First-principles data

Measurements on C4H4N2O3 (P-1) find a volume of 9.08 Å³/atom (150 K, diffraction). rVV10 predicts that C4H4N2O3 [P-1] has a volume of 9 Å³ per atom.
r2SCAN meta-GGA gives As<sub>3</sub>HfSc<sub>2</sub> [I4/mmm, #139] a near-Fermi-level density of states (DOS, window half-width ≈ 0.2 eV) of 0.262 states/eV per atom.
GGA-PBEsol predicts that Ag<sub>2</sub>AlTe<sub>4</sub>Zn [Ama2, #40] has a volume of 29 Å³ per atom.
GGA-PBEsol gives MgScAlTe4 [I-4] a c<sub>13</sub> of 19.16 GPa, a c<sub>33</sub> of 28.26 GPa, a c<sub>44</sub> of 12.18 GPa, a Poisson's ratio (Hill) of 0.325, a longitudinal wave velocity of the polycrystalline aggregate of 2.934 km/s and an isotropic aggregate V<sub>S</sub> of 1.495 km/s.
GGA-PBEsol gives CaINSr [R3m, #160] an E<sub>f</sub> of -1.3 eV/atom.
HSE06 hybrid DFT gives Al<sub>3</sub>Pt<sub>2</sub> [P-3m1, #164] (uniaxial [11-20] strain of -1%) a theoretical band gap of 0.0 eV.
GGA-PBEsol predicts that CGe [P3m1, #156] (pressurized to 2 GPa) has a volume of 12 Å³ per atom.
MACE-MPA-0 (machine-learned potential) predicts that Hf<sub>4</sub>Mn [I4/m, #87] (fixed Ta<sub>4</sub>Mn cell) has a c<sub>44</sub> of 64.59 GPa, a Poisson's ratio (Hill) of 0.416, a longitudinal wave velocity of the polycrystalline aggregate of 4.000 km/s, an isotropic aggregate V<sub>S</sub> of 1.514 km/s and an elastic Debye temperature θ<sub>D</sub> of 200.2 K.
r2SCAN meta-GGA predicts that Cd5OTe4 [I-4m2] (at 2 GPa) has a theoretical min. direct gap of 1.028 eV.
GGA-PBEsol gives Ga<sub>2</sub>InSe<sub>4</sub> [P-42m, #111] an E<sub>f</sub> of -0.4 eV/atom.
PET-OMat-S (machine-learned potential) gives CuFeZr<sub>3</sub> [Fmmm, #69] a G<sub>H</sub> of 22.40 GPa, a Hill Young's modulus E<sub>H</sub> of 62.58 GPa, a Poisson's ratio (Hill) of 0.397, a longitudinal wave velocity of the polycrystalline aggregate of 4.332 km/s, an isotropic aggregate V<sub>S</sub> of 1.792 km/s and an elastic Debye temperature θ<sub>D</sub> of 227.4 K.
HSE06 hybrid DFT gives MnO<sub>8</sub>Sc<sub>2</sub>Te [Cmmm, #65] (spin-polarized, FM) a theoretical band gap of 2.1 eV.
AM05 predicts that RhTi<sub>2</sub>V<sub>3</sub> [R-3m, #166] has a volume of 14 Å³ per atom.
SevenNet-l3i5 (machine-learned potential) gives Ag<sub>3</sub>Rh<sub>3</sub>Ru<sub>2</sub> [Pmm2, #25] (remark: without LO-TO splitting) a highest-frequency Γ mode without LO–TO splitting of 213 cm⁻¹.
As measured, CF5NS2 (P-1) has a volume of 15.72 Å³/atom (diffraction). rev-vdW-DF2 gives CF<sub>5</sub>NS<sub>2</sub> [P-1, #2] (remark: doubtful: two programs disagree under rev-vdW-DF2) a volume of 15 Å³ per atom.
HSE12 predicts that Zr2ZnAl [Pmmm] has a theoretical band gap of 0.0 eV.